Computed values

crystal	symmetry	case	experimental value	method	remark	result
monoclinic zinc tungsten oxide	-	titanium substituting for tungsten (Ti<sub>W</sub>), 1 of 4 replaced	-	HISS	doubtful: the cell isn't fully relaxed	theoretical largest eigenvalue gap in the neighborhood of the Fermi level 3.438 eV; theoretical HOMO-LUMO gap 3.438 eV; total spin magnetic moment of the cell 2 μB; maximum spin magnetic moment on a single atom 0.863 μB
cristobalite-type PNO	I2<sub>1</sub>2<sub>1</sub>2<sub>1</sub>	neutral nitrogen monovacancy (V<sub>N</sub>), simulation box of 48 atoms	-	HSE06	-	theoretical largest eigenvalue gap in the neighborhood of the Fermi level 2.469 eV; theoretical HOMO-LUMO gap 1.818 eV; total spin magnetic moment of the cell 1 μB; maximum spin magnetic moment on a single atom 0.120 μB
YWN3	P21/m	Sr substituting for Y, 1 in 8	-	HSE06	doubtful: the k-mesh, or the interpolation on it, may be too coarse	theoretical largest eigenvalue gap in the neighborhood of the Fermi level 2.655 eV
chalcopyrite CuBS<sub>2</sub>	-	lead substituting for copper (Pb<sub>Cu</sub>), 10% Pb substitution	undoped CuBS2 (I-42d): band gap = 3.61 eV (powder, UV-Vis diffuse reflectance)	r2SCAN	-	theoretical largest eigenvalue gap in the neighborhood of the Fermi level 1.444 eV; theoretical HOMO-LUMO gap 0.000 eV
ordered Sc<sub>0.5</sub>In<sub>0.25</sub>Al<sub>0.25</sub>N	Cmmm	neutral aluminum-on-indium antisite defect (Al<sub>In</sub>), simulation box of 48 atoms	-	LAK	-	theoretical largest eigenvalue gap in the neighborhood of the Fermi level 1.555 eV; theoretical HOMO-LUMO gap 1.555 eV
BiSb<sub>5</sub>SeTe<sub>8</sub>	P1	neutral tellurium monovacancy (V<sub>Te</sub>) (site 3 of 8), simulation box of 30 atoms	-	GW (G₀W₀@r2SCAN)	-	theoretical largest eigenvalue gap in the neighborhood of the Fermi level 0.499 eV; theoretical HOMO-LUMO gap 0.499 eV
Cs<sub>2</sub>PSe<sub>5</sub>	P-1	neutral cesium monovacancy (V<sub>Cs</sub>) (8-fold site), simulation box of 32 atoms	-	HSE06	-	theoretical largest eigenvalue gap in the neighborhood of the Fermi level 2.386 eV; theoretical HOMO-LUMO gap 0.000 eV
MgAg<sub>2</sub>SnS<sub>4</sub>	P-42m	lead substituting for silver (Pb<sub>Ag</sub>), 1 of 8 replaced	-	HSE06	-	theoretical largest eigenvalue gap in the neighborhood of the Fermi level 1.354 eV; theoretical HOMO-LUMO gap 0.000 eV